Calculated properties

- Mn-Fe compound Mn2Fe3 (Cmme, orthorhombic): DFT (r2SCAN) E_f 0.12 eV/atom
- FeCo2Pd2 (I4/mmm): DFT (r2SCAN) V/N 12.9 Å³/atom
- Ca2SnS4 (Cmcm), (111) surface: r2SCAN+rVV10 (remark: perhaps lowered by a distortion) E_surf 0.46 J m⁻²
- CoGeMo2Se6 (Pm, monoclinic): r2SCAN+rVV10 V/N 20.1 Å³/atom
- indium gallium sulfide InGaS3 (Cmc2_1, orthorhombic), gap: G0W0, wavelength: 589, thickness: 500: r2SCAN with independent particles and G0W0's gap, at long wavelengths static refractive index in the independent-particle approximation 2.42, Δn(ω→0) in the IPA 0.098
- Ta-W compound TaW7 (P4/mmm, tetragonal): DFT (r2SCAN) V/N 16.1 Å³/atom
- yttrium iron boride YFe4B (P6/mmm, hexagonal): DFT (r2SCAN) V/N 13.1 Å³/atom
- Sr5GeP2 (Pna21): DFT (r2SCAN) V/N 31.7 Å³/atom
- Ca2Mg2OF6 (Fd-3m, cubic): DFT (r2SCAN) ρ_calc 3.18 g/cm3, formation energy with respect to competing phases 65 meV/atom, cohesive energy 5.26 eV/atom
- B4 zinc oxide: r2SCAN+rVV10 E_f -1.67 eV/atom; vs experiment: formation enthalpy = -348 kJ/mol (zincite, 298 K)
- MnCuZnP2 (Cm): r2SCAN+rVV10 largest site-resolved magnetic moment 3.81 Bohr magnetons, net magnetization 0.00 T, absolute DOS spin polarization at E_F 0.00 %, energy gain of the FM state over the most stable alternative spin configuration -52 meV per magnetic atom
- Co-Rh compound CoRh2 (R-3m, rhombohedral): DFT (r2SCAN) V/N 12.9 Å³/atom
- ZrN (zirconium nitride) (P6_3/mmc, hexagonal): DFT (r2SCAN) rigidity modulus 175 GPa, Young's modulus E 427 GPa; vs experiment: ZrN (Fm-3m): shear modulus = 160 GPa; ZrN (fcc, Fm-3m): Young's modulus = 510 GPa
- barium platinum oxide BaPt2O5 (P-1, triclinic): DFT (r2SCAN) E_f -1.30 eV/atom
- scandium boride Sc4B (Cmcm, orthorhombic): DFT (r2SCAN) E_f -0.17 eV/atom
- MoCuAsS (R3m): hybrid DFT (HSE06) calculated direct band gap 1.69 eV
- Ni-Al-Sn compound Ni3AlSn (P2_1/c, monoclinic): DFT (r2SCAN) magnetization M 0.00 Bohr magnetons per atom
- potassium copper antimonide K4CuSb3 (P-1, triclinic): hybrid DFT (HSE06) calculated direct band gap 1.26 eV, calculated band gap with SOC 1.19 eV
- Cs-Li-Sn compound Cs7LiSn8 (Pa-3, cubic), (111) surface plane: DFT (r2SCAN) (remark: may be polar) E_surf 0.24 J m⁻²
- TaVO4F2 (P1, triclinic): DFT (r2SCAN) bulk elastic modulus 21 GPa
- Co-Ni-Pd compound Co11Ni2Pd3 (Pm-3m, cubic): DFT (r2SCAN) V/N 11.9 Å³/atom
- Gd2Ru2O7 (gadolinium ruthenate) (Fd-3m, cubic): hybrid DFT (HSE06) calculated direct band gap 1.77 eV
- antiperovskite rubidium auride oxide (Pm-3m, cubic), (211) surface plane: DFT (r2SCAN) E_surf 0.26 J m⁻²
- Cu3In2Ga3P2S6 (P-4m2, tetragonal): hybrid DFT (HSE06) calculated E_g 1.49 eV
- BeSiN2 (R32), (01-12) surface: DFT (r2SCAN) E_surf 1.65 J m⁻²
- barium zirconium molybdenum oxide Ba3ZrMo2O9 (C2, monoclinic): r2SCAN+U magnetization M 0.00 Bohr magnetons per atom
- lutetium zinc oxide Lu2Zn2O5 (P2/m, monoclinic): DFT (r2SCAN) V/N 12.8 Å³/atom
- beryllium tin sulfide Be4SnS4 (I4_1md, tetragonal): r2SCAN+rVV10 V/N 16.1 Å³/atom
- ScIrS3 (P21/m): r2SCAN+rVV10 E_f -1.26 eV/atom
- MgTe (magnesium telluride) (P6_3/mmc, hexagonal): r2SCAN+rVV10 V/N 31.4 Å³/atom; vs experiment: MgTe (P63mc): volume = 32.42 Å³/atom (diffraction)
- Ge2SeS (P2_1/m, monoclinic): hybrid DFT (HSE06) calculated direct band gap 1.36 eV, calculated band gap with SOC 0.85 eV; vs experiment: Ge2SeS (alloy, Pnma): smallest direct gap = 1.38 eV (polarised absorption and photoreflectance), band gap = 1.38 eV (polarised absorption and photoreflectance)
- lanthanum thorium chromium silicide LaTh3Cr8Si8 (P4/mmm, tetragonal), (113) surface plane: DFT-PBEsol work function φ 3.96 eV